First-principles data

When Sr2CoGaO5 (#36) is calculated with r²SCAN+U, the electron effective mass is 25.00 m₀.

When KSn2(AsO4)3 (#167) is calculated with r²SCAN shifted to the HSE06 gap, the refractive index n (λ → ∞) is 1.68, the high-frequency dielectric constant is 2.81, the n at 589 nm is 1.70, the birefringence in the long-wavelength limit is 0.017, the birefringence (λ = 589 nm) is 0.017 and the constringence is 44.

When Li2PuF6 (P-31m) is calculated with r²SCAN, the site-projected magnetic moment of Pu is 3.52 μ_B.

We ran r²SCAN+rVV10 on Mg2In2Te5 (#164) and found that its electron effective mass in the ab plane is 0.15 m₀ and its effective electron mass in the c direction is 0.17 m₀.

We ran r²SCAN+U on K2Cu3Zn(PO4)3F (#11) and found that its mean atomic volume is 12.6 Å3/atom. As measured, it has a volume of 12.63 Å³/atom (293 K, diffraction).

We ran r²SCAN+rVV10 on Fr2PoBr4Cl2 (I4/mmm) and found that its Po 6p PDOS per atom integrated over occupied states is 2.6, its Br 4p PDOS per atom integrated over occupied states is 5.5, its Br 4p-band center vs. VBM (occupied states) is -1.20 eV, its Cl 3p PDOS per atom integrated over occupied states is 5.5 and its Cl 3p-band center vs. VBM (occupied states) is -1.70 eV.

We ran r²SCAN on YCuSi3 (#10) and found that its L* value is 79, its CIELAB a* is -1, its CIE b* is 3 and its chroma (C*ab) is 3.

We ran r²SCAN on YCoGe2 (#71) and found that its Ge 4p PDOS per atom integrated over occupied states is 2.8 and its centroid of the occupied Ge 4p PDOS (EF = 0) is -3.12 eV.

When Sr2Pd4In3Ga (#115) is calculated with r²SCAN, the Ga 4s PDOS per atom integrated over occupied states is 1.4, the centroid of the occupied Ga 4s PDOS (EF = 0) is -6.14 eV, the Ga 4p PDOS per atom integrated over occupied states is 2.2 and the centroid of the occupied Ga 4p PDOS (EF = 0) is -2.54 eV.

When Cs2CrI4 (#139) is calculated with r²SCAN+U+rVV10, the avg. Bader charge (Cs) is 0.83 e, the avg. Bader charge (Cr) is 1.10 e and the avg. Bader charge (I) is -0.69 e.

When Ca3Ni8Au (#160) is calculated with r²SCAN, the net magnetic moment μ is 0.23 μB/atom.

We ran r²SCAN on Sc8CN3S4 (R-3m) and found that its Drude plasma energy ħΩ_p is 4.21 eV, its RMS Fermi velocity is 5.65 ×10⁵ m/s, its product of resistivity and mean free path is 16.2 ×10⁻¹⁶ Ω m², its lowest Drude plasma frequency is 3.27 eV, its maximum Drude plasma frequency is 4.61 eV and its figure of merit ρλ along the optimal transport axis is 13.6 ×10⁻¹⁶ Ω m².

We ran r²SCAN on Ca6Cu2Ag (#71) and found that its ρλ figure of merit along the worst transport axis is 28.8 ×10⁻¹⁶ Ω m².

When Rb4ZrS4 (#137) is calculated with r²SCAN+rVV10, the E(VB) − E(VB−1) is 0.00 eV.

We ran r²SCAN on YRhZn11 (#12) and found that its avg. Bader charge (Y) is 1.66 e, its avg. Bader charge (Rh) is -0.95 e and its avg. Bader charge (Zn) is -0.06 e.

When SrRh2Ga3 (#63) is calculated with r²SCAN, the L* value is 78, the CIELAB a* is 0.00, the CIE b* is 9 and the chroma (C*ab) is 9.

We ran r²SCAN on Ag2AsS2 (C2/m) and found that its C46 is 0.9 GPa.

We ran r²SCAN on Ti2GeN (#166) and found that its g(EF) is 0.55 per eV per atom.

When Sc5HfNi6 (#71) is calculated with r²SCAN, the mean atomic volume is 15.7 Å3/atom.

When Pt2InSn (#187) is calculated with r²SCAN, the Sn 5s PDOS per atom integrated over occupied states is 1.5, the centroid of the occupied Sn 5s PDOS (EF = 0) is -7.56 eV, the Sn 5p PDOS per atom integrated over occupied states is 2.4 and the centroid of the occupied Sn 5p PDOS (EF = 0) is -3.84 eV.

When HfTi4Al (#65) is calculated with r²SCAN, the modulus of rigidity (G) is 48.2 GPa, the Young modulus is 125 GPa, the negative ratio of transverse to axial strain is 0.29, the mass density is 6.20 g/cm³, the bulk modulus is 100 GPa and the universal anisotropy index A^U is 2.0.

When AgSbSe2 (C2/c) is calculated with r²SCAN, the electron mass 5° off the a-axis is 0.096 m₀, the electron m* (∥ b) is 0.25 m₀ and the effective mass of electrons at an angle of 5° to the normal of the ab plane is 1.4 m₀.

We ran r²SCAN+rVV10 on K3CeY2S6 (#12) and found that its average Bader volume of K is 20.8 Å^3, its average Bader volume of Ce is 20.3 Å^3, its average Bader volume of Y is 14.7 Å^3 and its average Bader volume of S is 33.9 Å^3.

We ran r²SCAN on C-type aluminum metaphosphate (#9) and found that its avg. Bader charge (Al) is 2.64 e, its avg. Bader charge (P) is 3.92 e and its avg. Bader charge (O) is -1.60 e.

When LuNiSi2 (Cmcm) is calculated with r²SCAN, the imaginary part of the interband dielectric function at 0.5 eV is 45, the imaginary part of the interband dielectric function at 0.75 eV is 28, the imaginary part of the interband dielectric function at 1 eV is 18, the imaginary part of the interband dielectric function at 1.25 eV is 16, the imaginary part of the interband dielectric function at 1.5 eV is 16 and the imaginary part of the interband dielectric function at 2 eV is 16.

When YSc3Ag4 (#123) is calculated with r²SCAN, the mean atomic volume is 20.9 Å3/atom.

When Eu2IBr3 (#186) is calculated with r²SCAN+rVV10, the energy above the hull (EAH) is 66 meV/atom, the cohesive energy (E_coh) is 3.94 eV atom⁻¹, the mass density is 5.00 g/cm³ and the spin-orbit-corrected formation energy per atom is -2.148 eV atom⁻¹.

When Sc3Pd4Cu (#166) is calculated with r²SCAN, the Sc 3d PDOS per atom integrated over occupied states is 1.7, the centroid of the occupied Sc 3d PDOS (EF = 0) is -2.71 eV, the Pd 4d PDOS per atom integrated over occupied states is 9.3, the centroid of the occupied Pd 4d PDOS (EF = 0) is -3.67 eV, the Cu 3d PDOS per atom integrated over occupied states is 9.8 and the centroid of the occupied Cu 3d PDOS (EF = 0) is -2.53 eV.

We ran r²SCAN on LaPd5Ag2 (#139) and found that its width of the hyperbolic frequency range is 0.00 eV and its mean interband ε″ (800–2500 nm) is 28.

We ran r²SCAN on ScZr2Ti3N6 (#12) and found that its N 2p PDOS per atom integrated over occupied states is 4.2 and its centroid of the occupied N 2p PDOS (EF = 0) is -5.16 eV.

When KRhCdH6 (#149) is calculated with r²SCAN, the energy above the hull (EAH) is 0.0 meV/atom, the cohesive energy (E_coh) is 2.60 eV atom⁻¹ and the mass density is 3.67 g/cm³.

When ScFeNiP2 (#119) is calculated with r²SCAN, the imaginary part of the interband dielectric function at 0.5 eV is 29, the imaginary part of the interband dielectric function at 0.75 eV is 26, the imaginary part of the interband dielectric function at 1 eV is 25, the imaginary part of the interband dielectric function at 1.25 eV is 26, the imaginary part of the interband dielectric function at 1.5 eV is 22 and the imaginary part of the interband dielectric function at 2 eV is 16.